DFT results

| formula | symmetry | functional | remark | result |
|---|---|---|---|---|
| BaSrCaH4Cl2 | I4mm, tetragonal | an estimate of Ce³⁺'s light (r²SCAN+U ΔSCF and a learned potential's force constants, scaled to measurement) | - | estimated Ce³⁺ 5d–4f photoluminescence (PL) energy 1.57 eV |
| (11-2)-oriented Be2Ge2SbAs3 surface | C2, monoclinic | r2SCAN | may be polar | surface energy 0.87 J m-2 |
| Hf12N13 | R-3, rhombohedral | PBEsol | - | magnetic moment per atom 0.00 μB/atom |
| Ti9N7 | C2/m, monoclinic | r2SCAN | - | modulus of elasticity 349 GPa |
| CrVO4-type titanium orthosilicate | - | HSE06 | - | cell volume per atom 10.9 Å³/atom |
| LaGdO3 | Pnma | HSE06 | - | calculated minimum direct energy gap 6.13 eV |
| (001)-oriented TlBi4V5W4O32 surface | P1, triclinic | r²SCAN+rVV10 | from the mean of two unlike faces | semi-local DFT ionization potential (IP) 9.21 eV; E_vac − E_CBM (semilocal DFT) 7.95 eV |
| AlTe (aluminium monotelluride) | C2/m, monoclinic | r²SCAN+rVV10 | - | bulk modulus B_0 22 GPa |
| ScNi3B2 | P6/mmm | r2SCAN | - | shear modulus 113 GPa; modulus of elasticity 290 GPa |
| MgInO(BO3) warwickite | - | r2SCAN | - | ΔH_f -2.49 eV per atom |
| V5O8(PO4)3 | P4/n, tetragonal | r²SCAN+rVV10 | no self-trapped carrier was found | self-trapping energy of the electron polaron 0.00 eV |
| Li4SrSi2S2 | P-3m1 | HSE06 | - | calculated E_g 1.34 eV |
| GeSi2O6 | C2, monoclinic | r2SCAN | - | ρ_calc 3.21 g cm⁻³; energy relative to the most stable decomposition products 25 meV atom⁻¹; cohesive energy (E_coh) 5.96 eV per atom |
| Ba2PtH4 | Pbcm | r2SCAN | - | ΔH_f -0.67 eV per atom |
| Bi3Ga5O12 | C2/c, monoclinic | HSE06 | - | calculated E_g 3.29 eV |
| MnFeCo3Si | P3m1, trigonal | r2SCAN | - | magnetic moment per atom 1.67 μB/atom |